Calculated properties

formula & space group & expt. & method & remark & result \\
\hline
γ-Fe2SiO4 & Fd-3m & volume 9.98 Å³/atom (296 K, diffraction) & r2SCAN+U & - & volume per atom 10 Å^3/atom \\
Tb2O3 & P6322 & - & DFT (r2SCAN) & 4f moments left out & net spin moment 0.0 Bohr magnetons per atom \\
GdCu$_{2}$Br$_{5}$ & #87 & - & r2SCAN+rVV10 & - & calculated bandgap energy 1.5 eV \\
Ta$_{2}$NiSi$_{2}$ & #71 & - & DFT (r2SCAN) & - & net spin moment 0.0 Bohr magnetons per atom \\
Cr2ThO6 & Fddd & - & r2SCAN+rVV10 & - & calculated bandgap energy 0.6 eV \\
Ti$_{2}$BS & #166 & - & DFT (r2SCAN) & - & volume per atom 13 Å^3/atom \\
CaEuGd$_{2}$O$_{5}$ & #63 & - & DFT-PBE & - & ρ 7.08 g/cm³; ΔE vs. competing phases 43 meV per atom; cohesive energy 6.14 eV/atom; total DOS at the Fermi energy 0.13 per eV per atom \\
Li$_{2}$ZnO$_{2}$ & #8 & - & hybrid DFT (HSE06) & - & calculated smallest direct band-gap energy E$_{g}$,dir 3.81 eV; ρ 3.73 g/cm³ \\
Na$_{2}$S & #189 & Na2S (Fm-3m): formation enthalpy -373.2 kJ/mol (298 K) & DFT (r2SCAN) & - & heat of formation -1.2 eV/atom \\
LiAlPoTe & #24 & - & HSEsol & - & calculated smallest direct band-gap energy E$_{g}$,dir 2.59 eV; ρ 5.03 g/cm³; ΔE vs. competing phases 1 meV per atom \\
La$_{2}$TiSeS$_{4}$ & #26 & - & r2SCAN+rVV10 & - & heat of formation -2.1 eV/atom \\
Tl2HgF6 & Cmmm & - & DFT (r2SCAN) & - & volume per atom 19 Å^3/atom \\
KAgO$_{2}$ & #12 & - & r2SCAN+rVV10 & - & shear modulus G 19 GPa; modulus of elasticity 52 GPa \\
Ge2Mn4Ni2Y & No. 139 & - & r2SCAN+rVV10 & - & heat of formation -0.4 eV/atom \\
TiMo$_{2}$C$_{2}$ & #60 & - & DFT (r2SCAN) & - & volume per atom 12 Å^3/atom \\
Mn$_{2}$BeAs$_{2}$ & #137 & - & r2SCAN+rVV10 & - & net spin moment 0.0 Bohr magnetons per atom \\
RbNaIrO$_{4}$ & #2 & - & DFT (r2SCAN) & - & heat of formation -1.3 eV/atom \\
CsKCa2F6 & Imm2 & - & DD-r2SCANH with spin-orbit coupling & - & calculated bandgap energy 12.1 eV \\
Cs$_{3}$HgI$_{5}$ & #140 & - & DFT-PBE & - & heat of formation -1.2 eV/atom \\
RbAuCl$_{3}$ & #139 & - & hybrid DFT (HSE06) & - & calculated smallest direct band-gap energy E$_{g}$,dir 0.84 eV \\
LiLaS$_{2}$ & #33 & - & hybrid DFT (HSE06) & - & calculated bandgap energy 3.1 eV \\
Y$_{3}$Mg$_{3}$Al$_{2}$Si & #174 & - & DFT (r2SCAN) & - & volume per atom 23 Å^3/atom \\
NdMnGe & #129 & - & DFT (r2SCAN) & - & volume per atom 22 Å^3/atom \\
Y$_{4}$Bi$_{2}$Se$_{3}$ & #164 & - & DFT-PBE & - & ρ 5.87 g/cm³; ΔE vs. competing phases 112 meV per atom; cohesive energy 4.66 eV/atom; total DOS at the Fermi energy 0.16 per eV per atom \\